Computed values

We ran r2SCAN+D3(BJ) on monoclinic zirconium triselenide (P2$_1$/m) (+2% axial strain in the [010] direction) and found that its atomic volume is 24.2 Å^3/atom. As measured, unstrained ZrSe3 (P21/m) has a volume of 23.89 Å³/atom (diffraction).

When TiNbSi2 (Pmmm) (+3% uniaxial strain along [010]) is calculated with DFT-PBE, the atomic volume is 15.4 Å^3/atom.

When trigonal YLuO$_3$ (P3m1) is calculated with DFT-PBE, the atomic volume is 13.2 Å^3/atom.

We ran DFT-PBE on D022 NbPd$_3$ (I4/mmm) (-0.8% (100) biaxial strain) and found that its atomic volume is 15.5 Å^3/atom. As measured, unstrained NbPd3 (I4/mmm) has a volume of 15.01 Å³/atom (diffraction).

We ran PET-OMAD-S (machine-learned potential) on monoclinic ZrSi$_2$O$_6$ (C2) (+1% axial strain in the [100] direction) and found that its atomic volume is 15.7 Å^3/atom.

We ran SevenNet-l3i5 (machine-learned potential) on hexagonal Ta$_3$C$_2$Si (P6$_3$/mmc) and found that its atomic volume is 13.0 Å^3/atom.

When In5GaBi6 (P-4m2) is calculated with DFT (LDA), the atomic volume is 28.3 Å^3/atom.

We ran GFN1-xTB (tight binding) on SnSiGe2 (I-42d) (-1.5% biaxial strain in the (001) plane) and found that its atomic volume is 24.8 Å^3/atom.